First-principles data

## Sr2GeTcO6 (Fm-3m)
HSE06 results
theoretical bandgap energy: 2.26 eV

## orthorhombic NbV7O8 (Cmm2, No. 35)
HSE06 results
theoretical bandgap energy: 2.05 eV

## orthorhombic InGa3N4 (Pmc2_1, No. 26)
HSE06 results
theoretical bandgap energy: 2.25 eV
observed: InGa3N4 (alloy, P63mc): band gap 2.55 eV (film, 105 nm, 295 K, optical transmission)

## MgAl2Se4 (Pnma)
r2SCAN+rVV10 results
theoretical bandgap energy: 2.69 eV

## rhombohedral CoPt2IrTe6 (R3m, No. 160)
PBEsol results
theoretical bandgap energy: 0.00 eV

## monoclinic BaMn3FeF11 (C2, No. 5)
HSE06 results
theoretical bandgap energy: 2.20 eV

## Y2Mo3N6 (Pbcn)
r2SCAN results
theoretical bandgap energy: 0.53 eV

## orthorhombic Be2CON2 (Pnma, No. 62)
r2SCAN+rVV10 results
theoretical bandgap energy: 2.73 eV

## cubic Ge2ClF3 (P2_13, No. 198)
HSE06 results
theoretical bandgap energy: 4.95 eV

## rhombohedral CrV7Si3BO16 (R3m, No. 160)
HSE06 results
theoretical bandgap energy: 1.52 eV

## orthorhombic RuSnSi2As5 (Pbca, No. 61)
r2SCAN+rVV10 results
theoretical bandgap energy: 0.22 eV

## tetragonal HfWO4 (P-42_1m, No. 113)
HSE06 results
theoretical bandgap energy: 0.00 eV

## monoclinic Y2CoVN4 (C2/m, No. 12)
HSE06 results
theoretical bandgap energy: 0.39 eV

## triclinic GaNbSbO5 (P-1, No. 2)
r2SCAN+rVV10 results
theoretical bandgap energy: 0.34 eV

## monoclinic GeW2O6 (P2_1/c, No. 14)
r2SCAN results
theoretical bandgap energy: 0.00 eV

## NbC6 (P6/mmm)
r2SCAN results
theoretical bandgap energy: 0.00 eV

## PbRuTeO6 (P-31c)
HSE06 results
theoretical bandgap energy: 2.01 eV

## TmScS3 (R3c)
GW (G₀W₀@r2SCAN) results
remark: 4f levels left out
theoretical bandgap energy: 3.56 eV

## trigonal V2MnBiPo2 (P-3m1, No. 164)
r2SCAN+rVV10 results
theoretical bandgap energy: 0.00 eV

## orthorhombic NiPdB (Pmn2_1, No. 31)
r2SCAN results
theoretical bandgap energy: 0.00 eV

## orthorhombic Cs2Ca5ClF11 (Cmmm, No. 65)
r2SCAN results
theoretical bandgap energy: 5.27 eV

## triclinic RuWO4N (P-1, No. 2)
r2SCAN+rVV10 results
theoretical bandgap energy: 0.15 eV

## Ti2MoTe4 (P21/m)
r2SCAN results
theoretical bandgap energy: 0.00 eV

## tetragonal Cs2PbCdO4 (I-4, No. 82)
r2SCAN results
theoretical bandgap energy: 1.44 eV

## triclinic Mg3SnP2Se2 (P1, No. 1)
r2SCAN+rVV10 results
theoretical bandgap energy: 1.87 eV

## YVO4 (P4/nbm)
HSE06 results
theoretical bandgap energy: 3.76 eV
observed: YVO4 (I41/amd): optical gap 3.78 eV (at an unstated temperature, by optical absorption, on a single crystal)

## tetragonal GeV2S5 (P-4m2, No. 115)
r2SCAN+rVV10 results
theoretical bandgap energy: 0.15 eV

## Fe2AlCrO6 (Pna21)
r2SCAN+U results
theoretical bandgap energy: 2.41 eV

## Cu2CoScO5 (Cc)
r2SCAN+U results
theoretical bandgap energy: 0.51 eV

## rhombohedral Na3CaW4N8 (R3m, No. 160)
r2SCAN results
theoretical bandgap energy: 0.00 eV

## GaAt3 (C2/m)
r2SCAN+rVV10 results
theoretical bandgap energy: 1.65 eV

## rhombohedral BiNbReO6 (R3, No. 146)
HSE06 results
theoretical bandgap energy: 1.36 eV